Ga6Se7 [P21/m, No. 11] by hybrid DFT (HSE06) => calculated minimum direct band gap 1.13 eV, calculated band gap including spin-orbit coupling 0.79 eV
ordered Hg0.25Cd0.75S [P-43m, No. 215] by hybrid DFT (HSE06) => calculated minimum direct band gap 1.66 eV
Zn2Mo3O8 [P63mc, No. 186] by hybrid DFT (HSE06) => calculated minimum direct band gap 3.00 eV, calculated density 6.38 g cm⁻³; vs measured: smallest direct gap 1.9 eV (single crystal, photoelectrochemical photocurrent spectrum)
rhombohedral As2Te3 by hybrid DFT (HSE06) => calculated minimum direct band gap 0.60 eV; vs measured: As2Te3 (C2/m): band gap 1.0 eV (298 K)
AlSiTe3 [P-31m] by hybrid DFT (HSE06) => calculated minimum direct band gap 1.86 eV
uzonite (As4S5) by hybrid DFT (HSE06) => calculated minimum direct band gap 2.79 eV, calculated band gap including spin-orbit coupling 2.52 eV
Bi6O8S [R-3, No. 148] by hybrid DFT (HSE06) => calculated minimum direct band gap 3.22 eV, calculated band gap including spin-orbit coupling 2.70 eV, calculated density 8.11 g cm⁻³, energy relative to the most stable decomposition products 43 meV per atom
Bi2Fe4O9 [Pbam] by hybrid DFT (HSE06) => calculated minimum direct band gap 3.59 eV; vs measured: Bi2Fe4O9 (Pbam): smallest direct gap 2.8 eV (film, optical)
CoCr2Se4 [C2/m, No. 12] by hybrid DFT (HSE06) => calculated minimum direct band gap 1.35 eV
Sb2TeO6 [C2/c] by hybrid DFT (HSE06) => calculated minimum direct band gap 2.96 eV, calculated band gap including spin-orbit coupling 2.96 eV, calculated density 5.00 g cm⁻³, energy relative to the most stable decomposition products 263 meV per atom
Cu2HgGeS4 [Pc, No. 7] by hybrid DFT (HSE06) => calculated minimum direct band gap 1.36 eV, calculated band gap including spin-orbit coupling 1.35 eV, calculated density 5.41 g cm⁻³, energy relative to the most stable decomposition products 9 meV per atom; vs measured: Cu2HgGeS4 (high-temperature orthorhombic, Pmn21): band gap 1.6 eV; Cu2HgGeS4 (tetragonal, low-temperature modification, I-42m): density 5.5339 g/cm³ (X-ray density)
Sr2MnSbO6 [I4/m, No. 87] by hybrid DFT (HSE06) => calculated minimum direct band gap 3.00 eV, calculated density 5.99 g cm⁻³, energy relative to the most stable decomposition products -15 meV per atom
Cd2SiAs4 [Pnma, No. 62] by hybrid DFT (HSE06) => calculated minimum direct band gap 1.15 eV
Sr3GaN3 [P63/m] by HSEsol => calculated minimum direct band gap 1.55 eV, calculated band gap including spin-orbit coupling 1.45 eV, calculated density 4.79 g cm⁻³, energy relative to the most stable decomposition products -18 meV per atom; vs measured: density 4.616 g/cm³ (hexagonal, 235 K, X-ray density)
SrPb2O3 [Pnma] by DFT (r2SCAN) => calculated minimum direct band gap 2.24 eV
InAlSb2 [P-4m2] by hybrid DFT (HSE06) => calculated minimum direct band gap 1.20 eV, calculated band gap including spin-orbit coupling 0.96 eV, calculated density 4.99 g cm⁻³, energy relative to the most stable decomposition products 10 meV per atom
pyrochlore Ho2Ge2O7 by hybrid DFT (HSE06) (remark: 4f levels left out) => calculated minimum direct band gap 5.38 eV, calculated band gap including spin-orbit coupling 5.26 eV
Cs3TbF6 [Fm-3m, No. 225] by hybrid DFT (HSE06) (remark: 4f levels left out) => calculated minimum direct band gap 7.75 eV
CsTbZnSe3 [Cmcm] by hybrid DFT (HSE06) (remark: 4f levels left out) => calculated minimum direct band gap 3.08 eV, calculated band gap including spin-orbit coupling 2.96 eV
half-Heusler ScRhTe by hybrid DFT (HSE06) => calculated minimum direct band gap 1.00 eV, calculated band gap including spin-orbit coupling 0.92 eV
chalcopyrite ZnSiAs2 [I-42d] by hybrid DFT (HSE06) => calculated minimum direct band gap 1.74 eV, calculated band gap including spin-orbit coupling 1.67 eV; vs measured: smallest direct gap 2.13 eV (300 K, A transition, electroreflectance), band gap 1.7 eV (chalcopyrite, 300 K, direct)
Tl3NbSe4 [I-43m] by DFT (r2SCAN) => calculated minimum direct band gap 2.31 eV
Ag4SnSe5 [P21/c, No. 14] by hybrid DFT (HSE06) => calculated minimum direct band gap 0.65 eV
PbSnTeSe [R3m] by HSEsol => calculated minimum direct band gap 0.32 eV, calculated band gap including spin-orbit coupling 0.00 eV, calculated density 7.44 g cm⁻³, energy relative to the most stable decomposition products 30 meV per atom